DFT results

monoclinic LaWN3 [No. 11] (same cell size and shape as YWN3) was studied in PBEsol, where its lowest optical phonon at the zone centre (negative if imaginary) equals 81.16 cm⁻¹. L10 CoPt [No. 123] was studied in r2SCAN+SOC, where its density of states within about 0.2 eV of the Fermi level equals 0.788 states/eV per atom, its largest spin moment on one atom equals 2.140 μB and its largest orbital moment on one atom, in size equals 0.071 μB. Experiment gives it an ordered moment of 1.7 μB (for Co, on a powder). Within HSE06, CaTlSbBr2F4 [C2] is found to have a calculated band gap of 3.91 eV. orthorhombic Mg3Y6Al2In [No. 71] (+4.5% shear, axes [010] and [001]) was studied in MS0, where its density of states within about 0.4 eV of the Fermi level equals 0.551 states/eV per atom, its energy relative to the unstrained cell equals 10.04 meV/atom and its shear stress equals 2.810 GPa.